Calculated properties

r2SCAN gives tetragonal GdBiTe (P4/nmm) a max. atomic moment of 7.09 μB, a saturation magnetization of 0.00 T, a magnitude of the spin polarisation of the Fermi-level density of states of 0.00 % and a min(E_non-FM) − EFM of -7 meV per magnetic atom. strained cells' stresses (r2SCAN+U) predicts that monoclinic TiGe2O6 (C2/c) has a P-wave modulus M as provided to AMSET of 169 GPa. r2SCAN with the coupling to phonons predicts that Nb4N5 (I4/m) has an electronic heat capacity coefficient calculated with r2SCAN, after any correction for spin-orbit interaction of 13.00 mJ/(mol K²). HSE06 gives RaHo2PdO5 (P4/mbm) (remark: 4f levels left out) a calculated smallest direct band-gap energy Eg,dir of 3.90 eV and a calculated E_gap with SO coupling of 3.74 eV. HSE06+D3 gives monoclinic AgPtPS2 (P2_1/c) a calculated smallest direct band-gap energy Eg,dir of 2.31 eV, a ρ of 7.49 g/cm^3 and an energy relative to competing phases of 4 meV atom⁻¹. r2SCAN+rVV10 predicts that tetragonal ThOSe (thorium oxyselenide) (P4/nmm) has a B0 of 130 GPa. r2SCAN, with independent particles predicts that tetragonal Ca2PdGa7 (P-4m2) (gap: HSE06) has a film thickness required to reach an optical density of 3 at 193 nm of 52 nm, a real part of the film's complex refractive index at 193 nm of 0.84 and a 193 nm k value of the film of 2.19. PBEsol predicts that cubic Sc3SnB (Pm-3m) has a ρ(300 K) for 8 nm × 8 nm wire of 118.4 μΩ-cm. r2SCAN+rVV10 predicts that CaPdIn (Pnma) has a ratio of the two largest principal plasma energies (smaller/larger) of 0.77, a solar absorptance of a flat surface of 36 %, a luminous transmittance in daylight (10 nm film) of 34 %, a quasi-static Q_LSPR (−ε1/ε2) at 1550 nm of 0.75, a 1550 nm reflectivity of 79 % and a variation of reflectance R with polarisation at 1550 nm of 8 points. r2SCAN predicts that hexagonal ordered Sc1.5In0.5N (P6_3/mmc) has a r2SCAN resistivity of a square wire of width 8 nm at 300 K, including any spin-orbit correction of 21.3 μΩ-cm, an electron Drude lifetime τD at T = 300 K from r2SCAN, with spin–orbit correction if any of 16.5 fs, a Ziman resistivity ρe-ph at T = 77 K of 2.28 μΩ-cm, a plasma frequency ωp (r²SCAN, with any spin-orbit correction) of 4.11 eV, a phonon-limited TCR at 300 K (r2SCAN, including any SOC correction) of 0.406 % per K and a r2SCAN electrical resistivity anisotropy ratio (max/min, including any SOC correction) of 15.70. r2SCAN predicts that Cu3Au-type Sc3In has an atomic volume of 23.2 Å^3/atom. When Sc3In (P63/mmc) is measured, the volume is 23.13 Å³/atom (diffraction). r2SCAN+U predicts that rhombohedral CaCoF6 (R-3) (remark: without scattering by spins) has a lattice thermal conductivity along the a axis at 300 K from the Boltzmann transport equation with r2SCAN+U of 1.54 W m-1 K-1, a b-axis κL at 300 K from the phonon BTE with r2SCAN+U of 1.54 W m-1 K-1, a κL along c at 300 K (r2SCAN+U, phonon BTE) of 2.20 W m-1 K-1, a r2SCAN+U Boltzmann-transport lattice thermal conductivity κl along the highest-κ direction at 300 K of 2.20 W m-1 K-1 and an orientation-averaged κph at 300 K with all elements monoisotopic (Boltzmann transport, r2SCAN with a Hubbard U correction) of 1.76 W m-1 K-1. r2SCAN gives hexagonal Mn5Si3 (P63/mcm) an atomic volume of 12.6 Å^3/atom. When it is measured, the volume is 12.44 Å³/atom (diffraction). r2SCAN predicts that orthorhombic ordered Mg0.5Zn0.5S (Pna2_1) has an E_f of -1.31 eV/atom. r2SCAN+U predicts that monoclinic FePO4·H2O (C2/c) (remark: without scattering by spins) has a lattice thermal conductivity along the a axis at 300 K from the Boltzmann transport equation with r2SCAN+U of 6.56 W m-1 K-1, a b-axis κL at 300 K from the phonon BTE with r2SCAN+U of 6.40 W m-1 K-1, a κL along c at 300 K (r2SCAN+U, phonon BTE) of 5.48 W m-1 K-1, a r2SCAN+U Boltzmann-transport lattice thermal conductivity κl along the highest-κ direction at 300 K of 6.87 W m-1 K-1 and an orientation-averaged κph at 300 K with all elements monoisotopic (Boltzmann transport, r2SCAN with a Hubbard U correction) of 5.82 W m-1 K-1. G0W0 from r2SCAN gives Ga2CrTe4 (P-3m1) (start: r²SCAN) an inelastic lifetime τ of 2 eV electrons in the G0W0 approximation of 3.3 fs, a G0W0 electron inelastic mean free path at 2 eV of 1.1 nm, a hot-hole lifetime at 2 eV (G0W0) of 2.8 fs, an inelastic mean free path (IMFP) of 2 eV holes from G₀W₀ of 0.6 nm, a G0W0 electron inelastic mean free path at 5 eV of 0.8 nm and a ratio of majority-spin to minority-spin electron inelastic mean free paths at 2 eV (G0W0) of 2.18. r2SCAN gives Hf5Sn3O (P63/mcm) an imaginary part of the interband dielectric function averaged over 800–2500 nm of 27.0, a spectrally averaged (700–1350 nm) volume-normalised absorption of a small nanosphere in water of 6.0 μm² per μm³ and a spectrally averaged (400–700 nm) volume-normalised absorption of a small nanosphere in water of 12.9 μm² per μm³. r2SCAN gives cubic Th2Co6B (Fm-3m) an atomic volume of 13.5 Å^3/atom. BSE on r2SCAN gives BaSO4 (Pnma) a linear dichroism at the S 1s absorption edge of 0.70 Mb and an E_CBM − E_peak for the first S K-edge XANES peak (BSE) of 2.6 eV. r2SCAN+rVV10 gives hexagonal ordered Ga0.5Al0.5Se (P-6m2) an E_f of -0.75 eV/atom. strained cells' stresses (r2SCAN+rVV10) predicts that Cu2MgSnTe4 (I-42m) (temperature: 900, bands: hse06, carriers: electrons, doping: 19) has a P-wave modulus M as provided to AMSET of 76 GPa. r2SCAN predicts that CoSi4 (I4/mmm) has a net magnetization of 0.00 μB/atom. PBEsol predicts that Ni3Rh5 (Cmmm) has a shear elastic modulus of 121 GPa and a Young's modulus of elasticity of 314 GPa. r2SCAN predicts that hexagonal CsTlO2 (P6_3/mmc) has a ρ of 8.40 g/cm^3, an energy relative to competing phases of 21 meV atom⁻¹ and an E_coh of 3.17 eV/atom.